Calculated properties

ordered Sn0.4375Si0.5625 (Cm, #8) | DFT-PBEsol | calculated energy gap between occupied and unoccupied states 0.000 eV
ScW2Al4 (I4/mmm), Sn substituting for Al, 1 in 16 | DFT (r2SCAN) | unit cell dimension a 6.635 Å | lattice constant c 5.311 Å | mean distance between the dopant and its 9 nearest neighbours 2.819 Å | lattice volume change on a per-atom basis 1.325 %
aluminium tetraoxycarbide (Cmc21, #36), silver on the aluminum site (site 1 of 3), sublattice concentration 1/24 | evGW@r2SCAN (remark: doubtful) | calculated width of the largest electronic gap close to E_F 3.094 eV
TaWMo4Al2 (R-3m, #166) | DFT (r2SCAN) | unit cell dimension a 4.456 Å | lattice constant c 21.87 Å | ρ_calc 10.63 g/cm³ | average nearest-neighbor distance 2.707 Å | shortest interatomic contact 2.691 Å
YZn3, (001) film, about 10 Å thick, with Li for the outermost Zn | hybrid DFT (HSE06) | mean density of states in a window of roughly ±0.2 eV centred on E_F 0.448 states/eV per atom
Sc3BiTe2 (I4/mmm, #139), (110) facet, film 8.8 angstroms in thickness | DFT (r2SCAN) | specific surface energy 0.40 J/m2
TiPt4S10 (P-3m1, #164), neutral vacant platinum site (site 2 of 2), 45-atom supercell, referenced to the pure elements | r2SCAN+D3(BJ)-ATM | E_f 5.03 eV
Ca2Pd2Cu (C2/m, #12) | HSE03 | mean density of states in a window of roughly ±0.4 eV centred on E_F 0.296 states/eV per atom
Al5AsTe4 (Immm) | DFT-PBEsol | E_f -0.23 eV/atom
Sr3YZn4 (P4/mmm, #123), (110) facet, film 10.6 angstroms in thickness | DFT (r2SCAN) | work function 2.92 eV
BaBiS2F (P4/nmm, #129), (101) facet, film 11.8 angstroms in thickness | HISS (remark: doubtful: it includes the strain energy of another functional's geometry) | specific surface energy 0.47 J/m2
stannite Ag2CdSnS4, arsenic on the sulfur site, sublattice concentration 1/16 | hybrid DFT (HSE06) (remark: doubtful: it includes the strain energy of another functional's geometry) | energy of substitution 1.74 eV
brownmillerite Sr2In2O5 (Ima2, #46) | DFT (r2SCAN) | unit cell dimension a 15.89 Å | b-axis length 6.079 Å | lattice constant c 5.847 Å [measured: a = 15.84, b = 6.049, c = 5.81 Å (diffraction, on the paper's own axes)]
UAg2Tl2Se4 (C2/m, #12) | DFT-PBEsol | mean density of states in a window of roughly ±0.2 eV centred on E_F 0.801 states/eV per atom | spin polarization ratio near the Fermi energy 98.94 % | highest spin magnetic moment among all atomic sites 1.896 μ_B
GaAl2N2P (P3m1, #156), magnesium on the aluminum site (site 3 of 4), sublattice concentration 1/16 | DFT-PBEsol | mean density of states in a window of roughly ±0.4 eV centred on E_F 0.066 states/eV per atom
SrMg5P4 (P-3m1), (11-20) surface, 8.4 Å film | DFT (LDA) | electron affinity (EA) 3.31 eV
AlB2-type tantalum diboride (P6/mmm, #191), (11-20) facet, film 9.3 angstroms in thickness | DFT (r2SCAN) | specific surface energy 2.29 J/m2
Fe5Ga (C2/m, #12), (100) facet, film 6.9 angstroms in thickness | DFT (r2SCAN) | work function 4.03 eV
Mg3Ir2RhIn3 (P-62m, #189), neutral boron interstitial, supercell of 27 atoms | DFT-PBEsol | mean density of states in a window of roughly ±0.4 eV centred on E_F 0.402 states/eV per atom
FrCdP (P4/nmm), (100) surface, 6.7 Å film | DFT-PBEsol | valence band maximum below the vacuum level 3.20 eV
Mg2Cd4Se3Te3 (Cm), In substituting for Mg (next to 3 Se and 1 Te), 1 in 6 | DFT (LDA) (remark: doubtful: it includes the strain energy of another functional's geometry) | energy of substitution 1.95 eV
CdZn5S2Se4 (P1, #1), iron on the zinc site (site 5 of 5), sublattice concentration 1/10 | PET-OMat-S (machine-learned potential) | energy of substitution 1.43 eV
trirutile-type magnesium ditantalate | RS-DDH | calculated width of the largest electronic gap close to E_F 4.637 eV | calculated energy gap between occupied and unoccupied states 4.637 eV [measured: band gap 4.28 eV (absorption edge in optical transmission)]
Y6In2C (Fm-3m) | DFT-PBEsol | E_f -0.48 eV/atom